Computed values

r²SCAN gives RbKGe2I6 (P21) a heat of formation of -0.88 eV/atom.
r²SCAN gives pyrite-type SnO2 (Pa-3, No. 205) a heat of formation of -1.77 eV/atom. Experiment gives SnO2 (tetragonal, P42/mnm) a formation enthalpy of -580.7 kJ/mol (298 K).
GGA-PBEsol predicts that Ta3AsSe3 (P63/m) has a heat of formation of -0.76 eV/atom.
r2SCAN+rVV10 gives ZnInSbTe (Pmn21) a heat of formation of -0.34 eV/atom.
r2SCAN+rVV10 predicts that MgZr2CF4 (R-3m) has a heat of formation of -2.95 eV/atom.
optB86b-vdW gives rhombohedral Bi2GeTe4 (R-3m, No. 166) a heat of formation of -0.18 eV/atom. Experimentally, Bi2GeTe4 (R-3m) has a formation enthalpy of -149.8 kJ/mol, or -0.2218 eV/atom (powder, 298 K, EMF of concentration cells).
GGA-PBEsol gives hexagonal Ba-Tl compound BaTl5 (P6/mmm, No. 191) a heat of formation of -0.16 eV/atom.
r²SCAN predicts that rhombohedral Zr-Fe-Cd compound Zr3Fe8Cd (R3m, No. 160) has a heat of formation of -0.12 eV/atom.
r²SCAN predicts that orthorhombic potassium thallium selenide KTlSe (Pnma, No. 62) has a heat of formation of -0.87 eV/atom.
r²SCAN predicts that K2InAlS4 (I-4) has a heat of formation of -1.30 eV/atom.
HSE predicts that orthorhombic Sr3SnSeS3 (Pmn2_1, No. 31) has a heat of formation of -1.84 eV/atom.
r²SCAN gives Tl3Sb (R-3c) a heat of formation of -0.01 eV/atom.
r2SCAN+rVV10 predicts that orthorhombic lanthanum cobalt hydride LaCoH5 (Immm, No. 71) has a heat of formation of -0.49 eV/atom.
vdW-DF-cx predicts that tetragonal potassium thorium telluride KTh2Te6 (I4/mmm, No. 139) has a heat of formation of -0.98 eV/atom.
r²SCAN predicts that trigonal lanthanum aluminum niobium oxide LaAlNb2O8 (P-3m1, No. 164) has a heat of formation of -3.09 eV/atom.
r2SCAN+rVV10 gives tetragonal calcium indium sulfide Ca3InS4 (I4/mmm, No. 139) a heat of formation of -1.99 eV/atom.